Computed values

Ir1 N2 (space group P21/c, no. 14), +2.4% uniaxial strain along [010], other dimensions held by PBEsol => theoretical VBM–CBM gap 0.5 eV
Na1 O2 Rb5 Te1 (space group P4/mmm, no. 123) by HSE06 => lattice parameter a 5.566 Å, unit-cell edge length c 10.40 Å, volumetric mass density 3.144 g/cc, mean nearest-neighbour distance 2.733 Å, average O nearest-neighbor distance 2.162 Å
Ag4 Sb1 Sn1 (space group P4/mmm, no. 123), +1.5% biaxial strain in the (110) plane by LDA => DOS near EF (about ±0.2 eV) 0.330 states/eV per atom, avg. in-plane stress (+ = tension) 2.221 GPa
As1 Ga1 In1 N1 (space group Pmn21, no. 31), -2% biaxial strain in the (001) plane by PBEsol (remark: without LO-TO splitting) => ω_max(Γ) 571 cm-1
Co2 Ge2 Hf1 Zn1 (space group P-3m1, no. 164) by PBEsol+DMFT => maximum long-time d-shell magnetic moment in the paramagnetic phase 0.184 μB, largest instantaneous d-electron local moment 1.364 μB, quasiparticle mass enhancement 1.296
Y3Si (space group Pm-3m) by AM05 => theoretical VBM–CBM gap 0.0 eV
V5 W3 (space group Cmmm, no. 65) by PBEsol => mean atomic volume 14 A^3/atom
Cu1 Hf1 Sn1 (space group P4/nmm, no. 129) by r2SCAN => lattice parameter a 3.989 Å, unit-cell edge length c 7.013 Å, volumetric mass density 10.74 g/cc, mean nearest-neighbour distance 2.700 Å
N1 V1 W1 (space group P3m1, no. 156) by r2SCAN => mean atomic volume 11 A^3/atom
Al1 Cu1 O2 (space group Pna21, no. 33) by optB88-vdW (remark: doubtful: it includes the strain energy of another functional's geometry) => formation energy from the elements -2.2 eV atom⁻¹
PbSO (space group P21212) by r2SCAN => formation energy from the elements -0.6 eV atom⁻¹
fluorite-type CoSi2 (space group Fm-3m, no. 225), -3% uniaxial strain along [111], other dimensions held by PBEsol => product of resistivity and electron mean free path in the ab plane 9.218 10⁻¹⁶ Ω m², (ρλ)_c 8.970 10⁻¹⁶ Ω m², strain energy 12.65 meV per atom, uniaxial normal stress (compression negative) -10.87 GPa
Ag1 P1 Sr2 (space group R-3m, no. 166) by PBEsol => formation energy from the elements -0.6 eV atom⁻¹
Au4 Ti1 (space group I4/m, no. 87) by HSE06 => lowest zone-center optical phonon frequency (negative if imaginary) 68.16 cm-1
BaTl2As2 (space group R-3m) by LDA => DOS near EF (about ±0.2 eV) 0.057 states/eV per atom
Au4 Fe1 Sc1 (space group P4/mmm, no. 123) by r2SCAN (remark: doubtful: the run may have ended in a false, metastable or unconverged electronic or spin state) => DOS near EF (about ±0.4 eV) 0.514 states/eV per atom, spin polarization near the Fermi level -33.68 %, maximum zone-centre phonon frequency ω_max of the modelled cell 255.2 cm-1, largest local spin magnetic moment μ_spin 3.439 μB
α-Sn, +0.5% biaxial strain in the (110) plane by mBEEF => DOS near EF (about ±0.2 eV) 0.048 states/eV per atom, strain energy 0.379 meV per atom, avg. in-plane stress (+ = tension) 0.367 GPa
In1 Rh2 Zn1 (space group P4/mmm, no. 123), on the lattice of Rh2ZnAl by HSE06 => theoretical VBM–CBM gap 0.0 eV
Ca1 H1 In1 Sn1 (space group P3m1, no. 156) by PBEsol => mean atomic volume 22 A^3/atom
Mg2SiGeN4 (space group Pc) by LDA => theoretical VBM–CBM gap 3.5 eV
Al1 O1 P1 Se1 Te2 (space group P1, no. 1) by MACE-MPA-0 (machine-learned potential) => formation energy from the elements -0.7 eV atom⁻¹
Be3Zn5S5Se3 (space group P3m1) by PET-OMat-S+D3(BJ) (machine-learned potential) => elastic tensor component C44 30.13 GPa, VRH Poisson's ratio 0.298, polycrystalline longitudinal elastic wave velocity vl 5.410 km s⁻¹, transverse wave speed cT in a polycrystalline solid 2.902 km s⁻¹, elastic Debye temperature θD 364.6 K
Ag2 As1 Cu1 Te4 (space group I-4, no. 82) by PBEsol => lowest zone-center optical phonon frequency (negative if imaginary) 28.52 cm-1
Sn3Ge3S3Te2Se (space group Cm) by r2SCAN (remark: doubtful) => effective mass of electrons 0.22 m_e
As1 Ga2 In3 Sb4 (space group Imm2, no. 44) by r2SCAN => formation energy from the elements -0.2 eV atom⁻¹
As4 Ge1 Sn1 Zn2 (space group I-4, no. 82) by PET-OMat-S (machine-learned potential) => bulk modulus K 54 GPa
Ag3 Cu1 Nb6 (space group Amm2, no. 38) by r2SCAN => DOS near EF (about ±0.4 eV) 0.598 states/eV per atom, maximum zone-centre phonon frequency ω_max of the modelled cell 246.5 cm-1, enthalpy of mixing ΔH_mix from the I4/mmm end members Nb3Cu2 and Nb3Ag2 16.66 meV per atom
Au2 Pt3 (space group P-3m1, no. 164), +2% biaxial strain in the (11-20) plane by PBEsol => lowest zone-center optical phonon frequency (negative if imaginary) 19.92 cm-1
Cr3Si-type V3Ge, -1% uniaxial strain along [001] by TM => mean atomic volume 13 A^3/atom; vs measured: unstrained V3Ge (Pm-3n): volume = 13.61 Å³/atom (diffraction)
MgLuNi2P2 (space group P-3m1) by PBEsol => lowest zone-center optical phonon frequency (negative if imaginary) 59.91 cm-1, phonon-limited basal-plane resistivity at 300 K 13.42 μΩ·cm, c-axis electron-phonon resistivity at 300 K 106.4 μΩ·cm, electron-phonon interaction constant lambda 0.331, electron mean free path at 300 K 8.730 nm
Au1 Pb1 (space group P21/m, no. 11) by HSE12s => DOS near EF (about ±0.2 eV) 0.373 states/eV per atom
YAuS2 (space group R-3m) by mTASK => theoretical VBM–CBM gap 3.2 eV